Calculated properties

rhombohedral CoCu$_{3}$Al$_{2}$(11-20) slab (space group R-3m), 3.9-Å-thick slab by DFT-PBE → workfunction 3.98 eV
orthorhombic ordered Hf$_{0.5}$Ti$_{0.5}$O$_{2}$ (space group Pmc2$_{1}$), neutral vacancy on the Hf sublattice ($\mathrm{V_{Hf}}$), 24-atom supercell, elemental reference states by DFT-PBEsol → defect formation energy 14.85 eV
monoclinic PtNiGeSi(100) slab (space group P2$_{1}$), 9.7-Å-thick slab by DFT (r2SCAN) → density of states N(E) averaged over approximately E$_{F}$ ± 0.2 eV 0.446 states/eV per atom
trigonal Rh$_{3}$Si$_{2}$(0001) slab (space group P-3m1), 5.0-Å-thick slab by DFT-PBEsol → ⟨d$_{NN}$⟩ 2.388 Å, extent of the slab's atomic coordinates along the surface normal 3.088 Å, minimum atomic pair distance r$_{min}$ 2.364 Å
1T-PtSe2 (space group P-3m1), sheet, 1 layer by optB88-vdW (remark: doubtful: it includes the strain energy of another functional's geometry) → formation enthalpy -0.26 eV per atom
alpha-quartz silica(0001) slab (space group P3$_{2}$21), 16.4-Å-thick slab by DFT-PBEsol → surface energy per unit area 2.40 J m-2 [experiment: SiO2 (quartz, P3121): mean surface energy = 0.78 J/m² (powder)]
KMgSb (space group P4/nmm), (100) surface, 4.8 Å film by DFT-PBE → surface energy per unit area 0.36 J m-2
tetragonal lithium nickel oxide(001) slab (space group I4$_{1}$/amd), 4.2-Å-thick slab by DFT-PBE → surface energy per unit area 1.14 J m-2
cubic indium phosphide (space group F-43m), neutral vacancy on the P sublattice ($\mathrm{V_{P}}$), calculated in a cell of 32 atoms by DFT (r2SCAN) (remark: doubtful) → total spin magnetic moment of the cell 0.333 μB, largest atomic spin magnetic moment 0.015 μB
ZnSe (space group I-4m2), Bi substituting for Se, under -1% of biaxial strain in the (001) plane, 1 in 16 by PBE+D3 (remark: doubtful: it includes the strain energy of another functional's geometry) → substitution energy 2.98 eV
orthorhombic NbMoWReS$_{8}$ (space group Pmm2) by DFT (r2SCAN) → density of states N(E) averaged over approximately E$_{F}$ ± 0.4 eV 0.356 states/eV per atom
hexagonal boron nitride (space group P-6m2) by r2SCANh → computed max. energy gap near E$_{F}$ 5.667 eV, computed highest occupied to lowest unoccupied eigenvalue gap 5.667 eV [experiment: optical gap = 6.04 eV (deep-UV cryogenic micro-photoluminescence of the exciton)]
trigonal MgHg$_{2}$STe$_{2}$(11-20) slab (space group P3m1), 8.9-Å-thick slab by DFT-PBEsol → surface energy per unit area 0.19 J m-2
tetragonal LaCu$_{2}$Sn$_{2}$(100) slab (space group P4/nmm), 4.5-Å-thick slab by DFT-PBE → computed electronic band gap 0.00 eV
germanium-I by hybrid DFT (HSE06) → computed electronic band gap 0.16 eV
BiSb3SeTe5, neutral Te vacancy (site 2 of 5) in a sheet, 20-atom cell by DFT-PBEsol (remark: doubtful) → electron affinity (EA) 4.40 eV